DFT results

Task: estimate the PBEsol result for Pd3Au (I4/mmm) (-2.25% biaxial strain in the (100) plane, other dimensions held).
Answer: lowest optical phonon at the zone centre (negative if imaginary) 144.4 cm⁻¹

Task: estimate the r2SCAN result for Br2Cl4Cs2Hf (C2/m).
Answer: lowest optical phonon at the zone centre (negative if imaginary) 34.80 cm⁻¹, mean electronic relative permittivity 2.958 and long-wavelength refractive index (mean over directions) 1.720

Task: estimate the r2SCAN result for NiAs-type cobalt monosulfide (P63/mmc).
Answer: lowest optical phonon at the zone centre (negative if imaginary) 108.4 cm⁻¹

Q: What does PBEsol give for titanium monoselenide (TiSe) (P63/mmc) (-0.5% uniaxial strain along [0001])?
A: The lowest optical phonon at the zone centre (negative if imaginary) is 176.1 cm⁻¹.

Q: What does r2SCAN give for Cd3Mn2SeTe4 (I-4m2) (on the lattice of Cd3Zn2SeTe4)?
A: The lowest optical phonon at the zone centre (negative if imaginary) is 26.56 cm⁻¹.

Task: estimate the r2SCAN result for silicon dioxide (SiO2) (P21/c) (+1.5% biaxial strain in the (100) plane, other dimensions held).
Answer: lowest optical phonon at the zone centre (negative if imaginary) 27.50 cm⁻¹, mean electronic relative permittivity 2.149 and long-wavelength refractive index (mean over directions) 1.466
In experiments on unstrained SiO2 (phase not stated), the electronic permittivity is 2.3 (square of refractive index). In experiments on unstrained SiO2 (quartz, P3121), the refractive index is 1.553 (at 589.3 nm, 293 K).

Q: What does HSE06 give for inverse Heusler GaMn2Ni (F-43m)?
A: The lowest optical phonon at the zone centre (negative if imaginary) is 139.1 cm⁻¹.

Task: estimate the PBEsol result for SnYZr (P4/nmm).
Answer: lowest optical phonon at the zone centre (negative if imaginary) 78.45 cm⁻¹

Task: estimate the PBEsol result for AsIn4N3 (P3m1) (-2.4% uniaxial strain along [0001]).
Answer: lowest optical phonon at the zone centre (negative if imaginary) 30.30 cm⁻¹

Task: estimate the HSE06 result for Ag2AlCu (P4mm).
Answer: lowest optical phonon at the zone centre (negative if imaginary) 93.14 cm⁻¹

Task: estimate the vdW-DF-cx result for HSY (P63/mmc).
Answer: lowest optical phonon at the zone centre (negative if imaginary) 132.8 cm⁻¹

Task: estimate the PBEsol result for Sc6Sn2O (P-3m1).
Answer: lowest optical phonon at the zone centre (negative if imaginary) 108.1 cm⁻¹, resistivity from phonons at 300 K (in the basal plane) 56.94 μΩ cm, resistivity from phonons at 300 K (along c) 82.72 μΩ cm, electron-phonon coupling constant λ 0.323 and electrons' mean free path at 300 K 3.030 nm

Q: What does r2SCAN give for AgCu2Sn2 (P-6m2)?
A: The lowest optical phonon at the zone centre (negative if imaginary) is -56.01 cm⁻¹.

Task: estimate the PBEsol result for Ge3Nb4SiZr4 (I4mm).
Answer: lowest optical phonon at the zone centre (negative if imaginary) 84.16 cm⁻¹

Task: estimate the PBEsol result for CN (Pnnm).
Answer: lowest optical phonon at the zone centre (negative if imaginary) 289.9 cm⁻¹

Q: What does PBEsol give for α-beryllia?
A: The lowest optical phonon at the zone centre (negative if imaginary) is 323.7 cm⁻¹, the mean lattice thermal conductivity at 300 K is 367.7 W/(m K), the lattice thermal conductivity across the c axis at 300 K is 368.6 W/(m K), the lattice thermal conductivity along the c axis at 300 K is 366.0 W/(m K) and the mean lattice thermal conductivity at 300 K with a single isotope of each element is 375.6 W/(m K).
As measured, it has a thermal conductivity of 370 W/(m K) (300 K), a thermal conductivity of 370 W/(m K) (bromellite, in the basal plane) and a thermal conductivity of 240 W/(m K) (298 K).

Q: What does PBEsol give for BiCd2Li2P (R3m)?
A: The lowest optical phonon at the zone centre (negative if imaginary) is 39.27 cm⁻¹.

Q: What does PET-MAD-S 1.6 (machine-learned potential) give for GeSi (P3m1)?
A: The lowest optical phonon at the zone centre (negative if imaginary) is 56.67 cm⁻¹.

Task: estimate the SevenNet-l3i5 (machine-learned potential) result for Nb3Ni2Ta (Fmm2).
Answer: lowest optical phonon at the zone centre (negative if imaginary) 96.43 cm⁻¹

Q: What does r2SCAN give for As2BaMg2O8 (R-3)?
A: The lowest optical phonon at the zone centre (negative if imaginary) is 78.45 cm⁻¹, the mean electronic relative permittivity is 2.987, the long-wavelength refractive index (mean over directions) is 1.728 and the birefringence (extraordinary less ordinary index) is -0.016.

Task: estimate the PET-OMat-S (machine-learned potential) result for Mo7Nb (I4/mmm).
Answer: lowest optical phonon at the zone centre (negative if imaginary) 140.3 cm⁻¹

Q: What does B3LYP give for CdNaO2Rb (C2/m)?
A: The lowest optical phonon at the zone centre (negative if imaginary) is 38.46 cm⁻¹.

Task: estimate the PBEsol result for NbPd6Sb (P4/mmm).
Answer: lowest optical phonon at the zone centre (negative if imaginary) 78.71 cm⁻¹, resistivity from phonons at 300 K (in the basal plane) 40.07 μΩ cm, resistivity from phonons at 300 K (along c) 52.94 μΩ cm, electron-phonon coupling constant λ 0.347 and electrons' mean free path at 300 K 4.378 nm

Q: What does MACE-MPA-0 (machine-learned potential) give for CaNiSi2 (P63/mmc)?
A: The lowest optical phonon at the zone centre (negative if imaginary) is 77.59 cm⁻¹.

Q: What does r2SCAN give for MnPd8 (I4/mmm)?
A: The lowest optical phonon at the zone centre (negative if imaginary) is 119.3 cm⁻¹.

Task: estimate the rVV10 result for AuAsTe (Cm).
Answer: lowest optical phonon at the zone centre (negative if imaginary) 49.86 cm⁻¹

Task: estimate the HSE06 result for AuBaZn3 (I4mm) (remark: doubtful: it relaxed to a cell whose proportions differ from the given one's by over 8%).
Answer: lowest optical phonon at the zone centre (negative if imaginary) 49.90 cm⁻¹

Q: What does r2SCAN give for NiZrO3 (R-3) (+1.5% biaxial strain in the (10-10) plane, other dimensions held)?
A: The lowest optical phonon at the zone centre (negative if imaginary) is 160.6 cm⁻¹.

Task: estimate the r2SCAN result for yttrium niobate (YNbO4) (P2/c).
Answer: lowest optical phonon at the zone centre (negative if imaginary) 138.3 cm⁻¹, mean lattice thermal conductivity at 300 K 6.639 W/(m K) and mean lattice thermal conductivity at 300 K with a single isotope of each element 6.641 W/(m K)

Task: estimate the HSE06 result for AgAuIn4 (P4/mmm).
Answer: lowest optical phonon at the zone centre (negative if imaginary) 53.30 cm⁻¹

Task: estimate the SevenNet-l3i5 (machine-learned potential) result for N4TaTi2Zr (Pmm2).
Answer: lowest optical phonon at the zone centre (negative if imaginary) 114.8 cm⁻¹

Task: estimate the PET-OMat-S+D3(BJ) (machine-learned potential) result for BiMg4N6Nb (Cm).
Answer: lowest optical phonon at the zone centre (negative if imaginary) 117.9 cm⁻¹